First-principles data

At the r2SCAN level, titanium dioxide (space group P3221) shows a volume of 19.7 Å³/atom. In experiments on TiO2 (P42/mnm), the volume is 10.39 Å³/atom (300 K, diffraction).